Simulation summary

CdSe [Fm-3m], +2% biaxial strain in the (001) plane | HSE12 (remark: doubtful) | calculated bandgap energy 0.7 eV; vs experiment: unstrained CdSe (hexagonal (α)): band gap 1.7 eV (direct)
Pb4Hg2Se4TeS [Cm], on the lattice of Cd4Hg2Se4TeS | r2SCAN meta-GGA | calculated bandgap energy 0.4 eV
TlIn3H4Se4 [P1] | DFT (PBEsol) | calculated bandgap energy 1.0 eV
chalcopyrite ZnSnAs2, -0.8% uniaxial strain along [001] | GW (G0W0 from HSE06) | calculated bandgap energy 0.8 eV; vs experiment: unstrained ZnSnAs2 (I-42d): band gap 0.7 eV
Rb2K2Sr3CaBi4 [Fmm2] | HSE06 hybrid DFT | calculated bandgap energy 1.2 eV
Al4PAs2Sb [R3m], at 6 GPa | HSE12s | calculated bandgap energy 0.7 eV
CdInPSe [R3m] | PBE0 | calculated bandgap energy 1.8 eV
LaScNi2Sn2 [P-3m1], at 3 GPa | HSE06 hybrid DFT | calculated bandgap energy 0.0 eV
YScV2O8 [I-4] | r²SCAN+D3(BJ) | calculated bandgap energy 2.9 eV
ScAl4As5 [I-4], on the lattice of GaAl4As5 | DD-RSH-CAM | calculated bandgap energy 2.4 eV
BeAl2SiN4 [I-42m] | HSE06 hybrid DFT | calculated bandgap energy 4.7 eV
AuAlS2 [C2/c], +0.75% biaxial strain in the (001) plane | DD-r²SCANH | calculated bandgap energy 1.8 eV
CuIn2PSe2 [I-4m2], at 2 GPa | GW (G0W0 from HSE06) | calculated bandgap energy 0.7 eV
Mg2ZnO3 [I4/mmm], +0.8% uniaxial strain along [001] | HSE06 hybrid DFT | calculated bandgap energy 4.2 eV
ZrTiSi2O8 [Immm], on the lattice of ZrTiGe2O8 | DD-RSH-CAM+SOC | calculated bandgap energy 4.0 eV
3R-MoSe2 [R3m] | DFT-LDA | calculated bandgap energy 0.7 eV; vs experiment: MoSe2 (3-layer polytype, R3m): optical gap 1.51 eV (nanostructure, 2 layers, photoluminescence)
V [Im-3m], started as R-3m | N12-SX | calculated bandgap energy 0.0 eV; vs experiment: band gap 0 eV (a metal, no gap)
RbK2I3 [P-3m1] | DSH | calculated bandgap energy 6.6 eV
cubic antiperovskite Ca3NSb, at 1.5 GPa | AM05 | calculated bandgap energy 0.2 eV
KRbAl2Se4 [Pm], on the lattice of KRbAl2S4 | HSE06 hybrid DFT | calculated bandgap energy 3.7 eV
RuNi2Cu [P-6m2], -2.25% uniaxial strain along [1-100], other dimensions held | HSE06 hybrid DFT | calculated bandgap energy 0.0 eV
Li2InO2F [P-3m1] | DFT (PBEsol) | calculated bandgap energy 3.0 eV
alpha-SrSiO3 [C2/c] | GW (G0W0 from PBEsol) | calculated bandgap energy 7.1 eV
NbMo2Si6 [C222], +2% biaxial strain in the (001) plane | HSE06 hybrid DFT | calculated bandgap energy 0.0 eV